Simulation summary

## Sc2AsSb (R-3m), +1.5% (10-10) biaxial strain
GGA-PBEsol results
average DOS within approximately ±0.2 eV of the Fermi level: 0.209 states/eV per atom
average Fermi velocity: 6.444 10⁵ m/s
strain-induced change in total energy: 4.052 meV/atom
⟨σ_∥⟩ (tension positive): 1.949 GPa

## Ir2VAl (Fm-3m), on the lattice of Mn2VAl
GGA-PBEsol results
average DOS within approximately ±0.2 eV of the Fermi level: 1.028 states/eV per atom
average Fermi velocity: 2.246 10⁵ m/s
DOS spin polarization near E_F: 50.99 %
maximum atom-resolved spin moment: 1.004 μB

## Ag3Cu2Pd2 (Cm), +2% (010) biaxial strain
r²SCAN results
average DOS within approximately ±0.2 eV of the Fermi level: 0.289 states/eV per atom
strain-induced change in total energy: 1.451 meV/atom
⟨σ_∥⟩ (tension positive): 0.666 GPa

## W3Ti2Ta3 (Immm), -1.6% axial strain in the [001] direction
vdW-DF-cx results
average DOS within approximately ±0.2 eV of the Fermi level: 1.104 states/eV per atom

## NiZn7 (Fm-3m)
r²SCAN results
average DOS within approximately ±0.2 eV of the Fermi level: 0.235 states/eV per atom

## NiPtW6 (P4/mmm)
rSCAN results
average DOS within approximately ±0.2 eV of the Fermi level: 0.746 states/eV per atom

## AuAgNi6 (P4/mmm), without spin polarization
rVV10+SOC results
average DOS within approximately ±0.2 eV of the Fermi level: 2.321 states/eV per atom

## Pt4AgPdPb2 (C2/m), on the lattice of Pt4AgPdGe2
HSE results
average DOS within approximately ±0.2 eV of the Fermi level: 0.260 states/eV per atom

## SrMgPd2Si2 (P-3m1)
WC results
average DOS within approximately ±0.2 eV of the Fermi level: 0.417 states/eV per atom

## Ba3BiO (Pm-3m)
WC results
average DOS within approximately ±0.2 eV of the Fermi level: 0.472 states/eV per atom

## GaIn3S4Te2 (Cm), at p = 3 GPa
r²SCAN results
remark: doubtful: the average over energy may be far from the value at the Fermi level itself, and can even change the other way
average DOS within approximately ±0.2 eV of the Fermi level: 0.054 states/eV per atom

## CuPtF4 (Immm), +1.5% axial strain in the [100] direction
r²SCAN+D3(BJ) results
average DOS within approximately ±0.2 eV of the Fermi level: 0.262 states/eV per atom
DOS spin polarization near E_F: -80.53 %
maximum atom-resolved spin moment: 0.584 μB

## CrMo2W2N5 (P3m1)
GGA-PBEsol results
average DOS within approximately ±0.2 eV of the Fermi level: 0.615 states/eV per atom

## Cu2CeAg (P63/mmc)
GGA-PBEsol results
remark: doubtful: the average over energy may be far from the value at the Fermi level itself, and can even change the other way
average DOS within approximately ±0.2 eV of the Fermi level: 2.026 states/eV per atom

## Heusler AlCo2Zr
rev-vdW-DF2+SOC results
average DOS within approximately ±0.2 eV of the Fermi level: 0.521 states/eV per atom
maximum atom-resolved spin moment: 0.547 μB
max. abs. orbital moment on a single atom: 0.017 μB

## NbIr2Ge2 (I4/mmm), fixed Co2NbGe2 cell
vdW-DF2 results
average DOS within approximately ±0.2 eV of the Fermi level: 0.531 states/eV per atom

## GaRhLi2 (F-43m), -1.2% (001) biaxial strain
HSE12s results
average DOS within approximately ±0.2 eV of the Fermi level: 0.274 states/eV per atom
average Fermi velocity: 9.332 10⁵ m/s
strain-induced change in total energy: 0.091 meV/atom
⟨σ_∥⟩ (tension positive): -0.411 GPa

## cubic Laves phase Al2Pu
rMS-RPBEl results
remark: not the ground state; doubtful: the average over energy may be far from the value at the Fermi level itself, and can even change the other way
average DOS within approximately ±0.2 eV of the Fermi level: 2.001 states/eV per atom

## AlB2 (P6/mmm), +1% uniaxial strain along [11-20]
r²SCAN results
average DOS within approximately ±0.2 eV of the Fermi level: 0.116 states/eV per atom
strain-induced change in total energy: 1.559 meV/atom
uniaxial stress (+ tensile, − compressive): 5.725 GPa

## ReMo2S4Se2 (Cm), +1.5% (001) biaxial strain
mBEEF results
remark: doubtful: the average over energy may be far from the value at the Fermi level itself, and can even change the other way
average DOS within approximately ±0.2 eV of the Fermi level: 0.548 states/eV per atom

## AuPd (R-3m)
AM05 results
average DOS within approximately ±0.2 eV of the Fermi level: 0.703 states/eV per atom
average Fermi velocity: 4.889 10⁵ m/s

## RuRbS2 (C2/c), at p = 4.5 GPa
TM results
remark: doubtful: the average over energy may be far from the value at the Fermi level itself, and can even change the other way
average DOS within approximately ±0.2 eV of the Fermi level: 0.598 states/eV per atom

## AgPd2Fe (P4/mmm)
GGA-PBEsol results
average DOS within approximately ±0.2 eV of the Fermi level: 0.731 states/eV per atom
average Fermi velocity: 4.389 10⁵ m/s
DOS spin polarization near E_F: -58.53 %
maximum atom-resolved spin moment: 2.973 μB
E_MCA (positive: easy axis, negative: easy plane): -0.043 meV/atom
MCA energy density (+ easy axis, − easy plane): -0.477 MJ/m³

## Pt2VSe3Te3 (Cm)
MS1 results
average DOS within approximately ±0.2 eV of the Fermi level: 0.325 states/eV per atom
DOS spin polarization near E_F: 20.09 %
maximum atom-resolved spin moment: 1.833 μB

## SnSiC2 (Pmm2)
LDA results
average DOS within approximately ±0.2 eV of the Fermi level: 0.326 states/eV per atom
average Fermi velocity: 6.102 10⁵ m/s

## B2 AlNi
AM05+SOC results
average DOS within approximately ±0.2 eV of the Fermi level: 0.415 states/eV per atom
average Fermi velocity: 7.309 10⁵ m/s
G_VRH: 81.53 GPa
VRH Young's modulus: 211.3 GPa
single-crystal elastic constant C11: 225.3 GPa
single-crystal elastic constant C12: 146.1 GPa
lab value: shear modulus = 71.5 GPa (polycrystal, 295 K), Young's modulus = 183.1 GPa (ultrasonic pulse-echo), C11 = 204.6 GPa (single crystal), C12 = 143 GPa (B2, single crystal, 298 K)

## Fe5Si (P-3m1), +1% biaxial strain in the (0001) plane, other dimensions held
r²SCAN+rVV10 results
average DOS within approximately ±0.2 eV of the Fermi level: 0.628 states/eV per atom
DOS spin polarization near E_F: -46.33 %
maximum atom-resolved spin moment: 2.695 μB

## Zr2TiC2 (Immm), +3% (001) biaxial strain
GGA-PBEsol results
average DOS within approximately ±0.2 eV of the Fermi level: 0.517 states/eV per atom
strain-induced change in total energy: 31.75 meV/atom
⟨σ_∥⟩ (tension positive): 11.44 GPa

## La2AsTe (P63/mmc)
rev-vdW-DF2 results
average DOS within approximately ±0.2 eV of the Fermi level: 0.535 states/eV per atom

## GaAl3Ir2Zr2 (Cm), +1% (010) biaxial strain
GGA-PBEsol results
average DOS within approximately ±0.2 eV of the Fermi level: 0.477 states/eV per atom
strain-induced change in total energy: 2.069 meV/atom
⟨σ_∥⟩ (tension positive): 1.914 GPa

## orthorhombic FeB4, +1.5% (001) biaxial strain
r²SCAN+rVV10 results
average DOS within approximately ±0.2 eV of the Fermi level: 0.370 states/eV per atom

## Ag2CaSi2 (I4/mmm), (100) biaxial strain, ε_∥ = +2.4%, ε_⊥ = 0
vdW-DF-C09 results
average DOS within approximately ±0.2 eV of the Fermi level: 0.292 states/eV per atom
strain-induced change in total energy: 14.00 meV/atom
⟨σ_∥⟩ (tension positive): 4.570 GPa